DFT results

When Ti3Co (Immm) is calculated with DFT (r2SCAN) (remark: without LO-TO splitting), the highest optical phonon frequency at Γ is 310 cm^-1.
We ran PET-MAD-S 1.6 (machine-learned potential) on LuCuSi (P63mc) (remark: doubtful; without LO-TO splitting) and found that its highest optical phonon frequency at Γ is 323 cm^-1.
When ordered HgS0.5Se0.5 (P63mc) is calculated with Stillinger-Weber (force field) (remark: without LO-TO splitting), the highest optical phonon frequency at Γ is 339 cm^-1.
When K3Ag2AuF6 (C2/m) is calculated with HISS+SOC (remark: without LO-TO splitting), the highest optical phonon frequency at Γ is 540 cm^-1.
We ran DFT (r2SCAN) on pyrite-type PbO2 (Pa-3) (+4.5% shear strain between [110] and [001]) (remark: without LO-TO splitting) and found that its highest optical phonon frequency at Γ is 560 cm^-1. Experiment gives unstrained PbO2 (P42/mnm) a highest zone-centre phonon of 653 cm⁻¹ (Raman).
We ran hybrid DFT (HSE06) on antiperovskite Mn3PtN (same cell size and shape as Mn3CuN) (remark: without LO-TO splitting) and found that its highest optical phonon frequency at Γ is 621 cm^-1.
When NbV2 (Fd-3m) is calculated with DFT (PBEsol) (remark: without LO-TO splitting), the highest optical phonon frequency at Γ is 360 cm^-1.
We ran SevenNet-l3i5 (machine-learned potential) on RbKNaTiOF5 (Imm2) (remark: without LO-TO splitting) and found that its highest optical phonon frequency at Γ is 869 cm^-1.
When Au4AgSn3 (Pmm2) (under uniaxial strain of +1% in the [001] direction) is calculated with DFT (PBEsol) (remark: without LO-TO splitting), the highest optical phonon frequency at Γ is 177 cm^-1.
When Ru2TiCN2 (I4/mmm) is calculated with DFT (PBEsol) (remark: without LO-TO splitting), the highest optical phonon frequency at Γ is 757 cm^-1.
When In2GaAsPSb (Cm) is calculated with SOGGA (remark: without LO-TO splitting), the highest optical phonon frequency at Γ is 341 cm^-1.
When silver oxide (Fm-3m) is calculated with optB88-vdW (remark: without LO-TO splitting), the highest optical phonon frequency at Γ is 107 cm^-1. Experiment gives Ag2O (Pn-3m) a highest zone-centre phonon of 540 cm⁻¹ (powder, 300 K, far-infrared absorption).
We ran DFT (r2SCAN) on ReAgF6 (R-3) (remark: without LO-TO splitting) and found that its highest optical phonon frequency at Γ is 668 cm^-1.
We ran DFT (PBEsol) on W3Ge5As (C2) (remark: without LO-TO splitting) and found that its highest optical phonon frequency at Γ is 251 cm^-1.
When ZnInGe3 (Cm) is calculated with DFT (r2SCAN) (remark: without LO-TO splitting), the highest optical phonon frequency at Γ is 234 cm^-1.
When AuInSb (P4/nmm) is calculated with MACE-MPA-0 (machine-learned potential) (remark: without LO-TO splitting), the highest optical phonon frequency at Γ is 124 cm^-1.
When Ni2AuCd (P4/mmm) (under uniaxial strain of +0.5% in the [100] direction) is calculated with DFT (r2SCAN) (remark: without LO-TO splitting), the highest optical phonon frequency at Γ is 223 cm^-1.
When KICl2 (R-3m) (on the lattice of RbICl2) is calculated with HSE03 (remark: without LO-TO splitting), the highest optical phonon frequency at Γ is 266 cm^-1.
When TiSi3C4 (R3m) is calculated with DFT (r2SCAN) (remark: without LO-TO splitting), the highest optical phonon frequency at Γ is 874 cm^-1.
When ordered Si0.5Ge0.5 (Amm2) (strained +3% in shear between [100] and [001]) is calculated with GFN1-xTB (tight binding) (remark: without LO-TO splitting), the highest optical phonon frequency at Γ is 433 cm^-1. In the lab, Si0.5Ge0.5 (diamond-type random alloy, Fd-3m) shows a highest zone-centre phonon of 490 cm⁻¹ (film, 300 K, Raman scattering).
When K2Ag2ThS4 (C2/m) (+1.6% uniaxial strain along [100], other dimensions held) is calculated with hybrid DFT (HSE06) (remark: without LO-TO splitting), the highest optical phonon frequency at Γ is 282 cm^-1.
When wurtzite-derived Mg2PN3 (under uniaxial strain of -0.5% in the [001] direction) is calculated with DFT (PBEsol) (remark: without LO-TO splitting), the highest optical phonon frequency at Γ is 985 cm^-1.
We ran PET-OMAD-S (machine-learned potential) on TiAu2Sn (P4/mmm) (remark: without LO-TO splitting) and found that its highest optical phonon frequency at Γ is 210 cm^-1.
When D022 TiAl3 (I4/mmm) is calculated with DFT (PBEsol) (remark: without LO-TO splitting), the highest optical phonon frequency at Γ is 350 cm^-1.